Simulation summary

Crystal	Space group	Case	Theory	Remark	ΔHf [eV per atom]	experiment
C15 TaCr2	-	-	MACE-MPA-0 (machine-learned potential)	-	-0.13	formation enthalpy -0.0932 eV per atom (at 298 K, from earlier thermochemical measurements)
Cs2TeSeS4	P1, #1	-	r2SCAN	-	-0.64	-
RhPtAg	P2/m, #10	1 + 1 superlattice	r2SCAN	-	0.07	-
K2Rh2SeS3	Cm, #8	-	r2SCAN+rVV10	doubtful: it includes the strain energy of another functional's geometry	-0.95	-
Sc4As2BiSb	R-3m, #166	1 + 1 superlattice	LDA	doubtful: it includes the strain energy of another functional's geometry	-1.16	-
ruthenium monoboride	P-6m2, #187	-	r2SCAN	-	-0.36	-
HfNiAuSi2	I-4m2, #119	-	r2SCAN	-	-0.43	-
germanium diselenide	P2_1/c, #14	-	r2SCAN+D3(BJ)	-	-0.29	GeSe2 (phase not stated): formation enthalpy -93.2 kJ/mol (298.15 K)
Ta2Pd	I4/mcm, #140	-	SCAN	-	-0.13	-
Zn2SnGeAs4	Pc, #7	2 + 2 superlattice	r2SCAN	doubtful: a label or description may not fit the structure that was computed	-0.24	-
2H-AuAlO2	P63/mmc	-	PBEsol	-	-1.69	-
Fe2RuRhPt2	P4mm, #99	2 + 2 superlattice	r2SCAN	doubtful	-0.10	-